Computed values

Formula; Space group; measured; Functional; Bulk elastic modulus [GPa]
pyrochlore yttrium dititanate; -; bulk modulus 170.7 GPa (single crystal, resonant ultrasound spectroscopy); DFT-r2SCAN; 204
rock-salt SrO; Fm-3m; bulk modulus 88 GPa (rocksalt, adiabatic); DFT-PBEsol; 94
rutile magnesium fluoride; -; bulk modulus 101.9 GPa (adiabatic); PET-MAD, Reuss's bound at 300 K, on a structure that the potential relaxed and DFT didn't; 98
sillenite-type Bi12GeO20; -; bulk modulus 63 GPa (powder, synchrotron X-ray diffraction under pressure); DFT (LDA); 70
spinel zinc gallate; -; bulk modulus 233 GPa (spinel); HSE06+D3; 205
MnSiO3 (manganese metasilicate); P2_1/c; bulk modulus 102 GPa (clinopyroxene P21/c); DFT-PBE; 54
K (potassium metal); Im-3m; bulk modulus 3.3 GPa (bcc); r2SCAN+D3; 4
calcite calcium carbonate; -; bulk modulus 76.8 GPa (calcite, isotropic polycrystalline average); revPBE+D3; 75
A15 trivanadium silicide; Pm-3n; bulk modulus 176 GPa (300 K); revPBE; 189
akimotoite (magnesium metasilicate); R-3; bulk modulus 212 GPa (ilmenite, 300 K); PBE0; 213
KTP-type rubidium titanyl phosphate; -; -; BEEF-vdW; 75
NaVSi2O6; C2/c; bulk modulus 114.7 GPa (single crystal, single-crystal XRD in diamond-anvil cell to 11 GPa); r2SCAN+U, Reuss's bound at 300 K; 121
tetragonal Pb2CsBr5; -; bulk modulus 11.5 GPa (tetragonal layered, high-pressure diffraction); r2SCAN+D4; 16
tetragonal barium tungstate; -; bulk modulus 57 GPa (scheelite, powder x-ray diffraction under pressure); PBEsol, under hydrostatic pressure; 62
karrooite (magnesium dititanate); Cmcm; bulk modulus 167 GPa (single crystal, high-pressure single-crystal X-ray diffraction to 8 GPa); r2SCAN+D4; 180
Na2MgC2O6; R-3; bulk modulus 68.6 GPa (single crystal, synchrotron single-crystal XRD in a diamond-anvil cell); rev-vdW-DF2; 72